DFT-r2SCAN gives tetragonal CdHg2ZnTe4 in P-4m2 a theoretical lowest direct band-gap energy E_dir of 0.362 eV.

DFT-r2SCAN predicts that rhombohedral InBP2 in R3m has a theoretical lowest direct band-gap energy E_dir of 0.462 eV.

Experiment gives unstrained SiO2 (P42/mnm) an optical gap of 8.75 eV (single crystal, 290 K, optical absorption threshold). sX-LDA predicts that beta-cristobalite SiO2 in I-42d (-1% uniaxial strain along [110]) has a theoretical lowest direct band-gap energy E_dir of 7.418 eV.

DFT-HSE06 predicts that tetragonal Cd3Hg2Se5 in I-4m2 (uniaxial strain ε = +2% along [100]) has a theoretical lowest direct band-gap energy E_dir of 0.681 eV, an E(ε) − E(0) of 1.670 meV/atom and a uniaxial normal stress (compression negative) of 0.921 GPa.

DFT-HSE06 gives In5Al3As4Sb4 in R3m a theoretical lowest direct band-gap energy E_dir of 0.159 eV.

DD-RSH-CAM predicts that monoclinic Pb3CdSe4 in C2/m has a theoretical lowest direct band-gap energy E_dir of 1.325 eV.

DFT-PBEsol predicts that rhombohedral NaYIn2I6 in R3 has a theoretical lowest direct band-gap energy E_dir of 2.448 eV.

Experiment gives BN (hexagonal (h-BN), P63/mmc) a smallest direct gap of 6.4 eV (film, 300 K, photocurrent spectroscopy). QSGW predicts that h-boron nitride (uniaxial strain ε = +0.75% along [1-100]) has a theoretical lowest direct band-gap energy E_dir of 7.374 eV.

PBEsol+D3(BJ) gives orthorhombic InAl3N4 in Amm2 (biaxially strained by +3% in the (001) plane) a theoretical lowest direct band-gap energy E_dir of 1.875 eV.

Measurements on MgZnO2 (alloy, P63mc) find a band gap of 4.5 eV (film). DFT (LDA) predicts that orthorhombic MgZnO2 in Pmc2_1 has a theoretical lowest direct band-gap energy E_dir of 2.175 eV.

DFT-r2SCAN gives tetragonal MgHgZn2Se4 in P-4m2 a theoretical lowest direct band-gap energy E_dir of 1.195 eV.

DFT-r2SCAN gives anti-Ruddlesden-Popper Ca4P2O a theoretical lowest direct band-gap energy E_dir of 1.861 eV.